First-principles data

According to optB88-vdW, a nanosheet of orthorhombic GeSe (4 layers) has an EA of 3.89 eV. Experiment gives GeSe (Pnma) an electron affinity of 4.27 eV (ionisation energy less the band gap). At the revTPSS level, a (110) slab of HgTe (about 12 Å thick) shows an EA of 4.31 eV. At the PBE+D3(BJ) level, a nanosheet of ReSSe in P-1, No. 2 (2 layers) shows an EA of 3.96 eV. According to vdW-DF2, the (11-20) surface plane of Ga2NP in P3m1, No. 156 (3.6 Å film) has an EA of 3.35 eV. At the PBE level, the (11-20) surface plane of InGaPSb in P3m1, No. 156 (8.5 Å film) shows an EA of 3.92 eV. At the r2SCAN+rVV10 level, a nanosheet of PbZnO2 in P4mm, No. 99 (4 layers) (remark: doubtful) shows an EA of 4.16 eV. At the PBEsol level, the (010) surface plane of Pb3HgSeTe3 in Amm2, No. 38 (12.1 Å film) shows an EA of 3.88 eV. At the PBEsol+D3 level, a (10-10) slab of AlAs (about 14 Å thick, with P for the outermost As) shows an EA of 3.99 eV. According to PBEsol, the (10-10) surface of wurtzite InAs in P63mc (3.7 Å film) has an EA of 3.70 eV. In experiments on InAs (zincblende, F-43m), the electron affinity is 4.9 eV (298 K). At the HSE06@PBE level, the (11-20) surface plane of ordered Mg0.5Zn0.5Se in P3m1, No. 156 (8.2 Å film) shows an EA of 3.32 eV. According to PBEsol, the (111) surface plane of diamond (C) (8.2 Å film, hydrogen-capped) has an EA of 0.85 eV. At the PBEsol+D3 level, the (110) surface of zinc-blende CdTe in F-43m (4.6 Å film) shows an EA of 3.17 eV. In the lab, CdTe (F-43m) shows an electron affinity of 4.28 eV (p-type). At the HSE06 level, a nanosheet of SnSe2 shows an EA of 4.93 eV. According to LDA, a nanosheet of ScBiSb2Se6 (remark: doubtful) has an EA of 5.21 eV. According to HSE06@PBE, the (11-20) surface plane of RbKGeF6 in P3m1, No. 156 (11.7 Å film) has an EA of 2.11 eV. According to PBEsol, the (100) surface plane of Al3N2As in Imm2, No. 44 (9.9 Å film) has an EA of 3.93 eV. According to PBEsol, the (010) surface plane of PtPdSe4 in P21/c, No. 14 (5.9 Å film) has an EA of 4.26 eV. At the revPBE level, the (010) surface plane of diaspore (HAlO2) in Pnma, No. 62 (7.1 Å film) shows an EA of 2.33 eV. According to r²SCAN, the (11-20) surface of Mg2SSe in R-3m (5.6 Å film) has an EA of 3.83 eV. According to rev-vdW-DF2, a sheet of orthorhombic GeS in Pnma (1 layer) has an EA of 3.57 eV. Measurements on GeS (Pnma) find an electron affinity of 4.11 eV (photoemission ionisation energy minus band gap). According to WC, a nanosheet of Sc2F3Br3 (remark: doubtful) has an EA of 3.21 eV. According to HSE06, a neutral missing S atom (V_S) (site 3 of 4) in a sheet of Mo3S4Te2 (27-atom cell) (remark: doubtful) has an EA of 3.50 eV. According to PBE+D3(BJ), a nanosheet of Cd2ZnCl6 in C2/m, No. 12 (2 layers) has an EA of 4.04 eV. At the r²SCAN level, a sheet of VCl3 in R-3 (2 layers) shows an EA of 5.99 eV.